Simulation summary

[r2SCAN] PbCdTe2 (R3m, no. 160): calculated smallest direct gap = 1.415 eV
[HSE06@PBE] magnesium aluminate (R3m, no. 160): calculated smallest direct gap = 6.226 eV
[HSE06@PBE] Cs2Sn2Cl3Br3 (P4mm): calculated smallest direct gap = 1.111 eV [measured: CsSnCl1.5Br1.5 (alloy, Pm-3m): band gap = 2.26 eV (diffuse reflectance)]
[PBEsol] CdSbAlS4 (I-4, no. 82): calculated smallest direct gap = 1.462 eV
[LDA] ordered Mg0.5Zn0.5O (R-3m, no. 166), +2.4% uniaxial strain along [0001], other dimensions held: calculated smallest direct gap = 2.467 eV [measured: Mg0.5Zn0.5O (alloy, P63mc): band gap = 4.5 eV (film)]
[HSE06] YAl3N4 (Pm-3m, no. 221): calculated smallest direct gap = 2.954 eV
[HSE06@PBE] CdHgZnSe3 (Imm2, no. 44): calculated smallest direct gap = 0.972 eV
[HSE06@PBE] Zn2SiGeN4 (Pc, no. 7), -1% biaxial strain in the (001) plane: calculated smallest direct gap = 4.348 eV
[HSE06] Ba2ZrTiO6 (P4mm, no. 99): calculated smallest direct gap = 3.455 eV
[PW91] B2AsSb (P-4m2, no. 115): calculated smallest direct gap = 0.908 eV
[GLLB-SC] barium oxide (P4/nmm, no. 129): calculated smallest direct gap = 6.652 eV [measured: BaO (NaCl type, Fm-3m): smallest direct gap = 3.98 eV (single crystal, 2 K, direct gap at X point)]
[PBEsol0] Sr6CN2Se (P4/mmm, no. 123): calculated smallest direct gap = 1.121 eV
[RPBE] cubic barium zirconate: calculated smallest direct gap = 3.340 eV [measured: smallest direct gap = 5.3 eV (cubic perovskite, Γ-Γ)]
[TPSS] ScPb2NbO6 (Amm2): calculated smallest direct gap = 2.540 eV [measured: ScPb2NbO6 (alloy, Pm-3m): band gap = 3.2 eV (optical absorption edge)]
[HSE06@PBE] defect chalcopyrite zinc gallium selenide, +1% biaxial strain in the (001) plane: calculated smallest direct gap = 2.412 eV [measured: unstrained ZnGa2Se4 (I-4): band gap = 2.47 eV (powder, 295 K, diffuse reflectance)]
[PBEsol] c-hafnium oxide: calculated smallest direct gap = 3.654 eV [measured: HfO2 (phase not stated): smallest direct gap = 5.9 eV]
[HSE06@PBE] Al3GaSb2As2 (Fmm2, no. 42), +1.6% biaxial strain in the (001) plane, other dimensions held: calculated smallest direct gap = 0.977 eV
[r2SCAN] Pb2SSe (P4/mmm): calculated smallest direct gap = 0.597 eV [measured: PbS0.5Se0.5 (alloy, Fm-3m): band gap = 0.33 eV (300 K)]
[LDA] K5SeCl3 (P-62m, no. 189): calculated smallest direct gap = 0.602 eV
[HSE06@PBE] KLiAu2S2 (Amm2, no. 38), +1.6% biaxial strain in the (001) plane: calculated smallest direct gap = 2.990 eV
[HSE06@PBE] MgGeO2 (Pm): calculated smallest direct gap = 2.399 eV
[PBE+D3(BJ)] rock-salt silver chloride (Fm-3m, no. 225), +3% biaxial strain in the (110) plane, other dimensions held: calculated smallest direct gap = 2.764 eV [measured: unstrained AgCl (Fm-3m): smallest direct gap = 5.15 eV (single crystal, direct transition at zone centre)]
[LDA] Sc3GaO6 (R3, no. 146), at 10 GPa: calculated smallest direct gap = 4.233 eV
[rev-vdW-DF2] PbCdS2 (P3m1, no. 156): calculated smallest direct gap = 1.432 eV